PBE run on wurtzite beryllium telluride (space group P63mc), (0001) in-plane biaxial strain of -3.6%, no out-of-plane cell relaxation finished: lowest optical phonon at the zone centre (negative if imaginary) = 66.66 cm⁻¹, mean electronic relative permittivity = 7.555 [experiment: unstrained BeTe (F-43m): electronic permittivity 6.9]
SevenNet-l3i5 (machine-learned potential) run on PbCdTe2 (space group P3m1) finished: lowest optical phonon at the zone centre (negative if imaginary) = 14.16 cm⁻¹
r2SCAN+rVV10 run on La2Hf2O5Se2 (space group I4/mmm), at p = 4 GPa finished: hole mass (harmonic mean over directions) = 0.548 m_e
rev-vdW-DF2 run on SnGe5 (space group Imm2), (100)-plane biaxial strain: +1.6% finished: density of states within about 0.2 eV of the Fermi level = 0.072 states/eV per atom, energy relative to the unstrained cell = 4.616 meV/atom, mean in-plane stress, positive in tension = 1.738 GPa
SevenNet-l3i5 (machine-learned potential) run on TaSiC2 (space group P3m1) finished: volume = 12.3 Å³/atom
HSE06@PBE run on W3MoO12 (space group P4), -3% biaxial strain in the (001) plane finished: calculated smallest direct gap = 2.654 eV
PET-OMat-S (machine-learned potential) run on Co3PtSi4 (space group R3) finished: shear modulus (Hill average) = 75.09 GPa, Young's modulus (Hill average) = 200.8 GPa, elastic constant C11 = 306.3 GPa, elastic constant C12 = 154.4 GPa, elastic constant C13 = 146.4 GPa, elastic constant C33 = 348.2 GPa
PBE run on cesium telluride (space group P63/mmc) finished: volume = 50.5 Å³/atom
PW91 run on HfSe2, sheet finished: ionization potential = 5.63 eV
PBEsol run on wurtzite GaN (space group P63mc) finished: volume = 11.5 Å³/atom [experiment: volume 11.52 Å³/atom (diffraction)]
SevenNet-l3i5 (machine-learned potential) run on SiSn (space group Fm-3m) finished: volume = 22.7 Å³/atom
B3LYP run on zinc germanium nitride (space group P3m1) finished: calculated smallest direct gap = 0.743 eV [experiment: ZnGeN2 (Pna21): band gap 3.2 eV]
r2SCAN run on Sr2ZrTiO6 (space group P4/mcc) (remark: doubtful: it includes the strain energy of another functional's geometry) finished: formation energy = -3.53 eV/atom
rVV10 run on Zr2SeTe3 (space group P3m1), -2.4% [1-100] uniaxial strain finished: mean transverse strain = 0.727 %
PBE run on Pb2ZnSTe2 (space group P3m1) finished: calculated smallest direct gap = 0.966 eV
PET-MAD-S 1.6 (machine-learned potential) run on In5PAs4 (space group R3m) finished: elastic Debye temperature = 234.8 K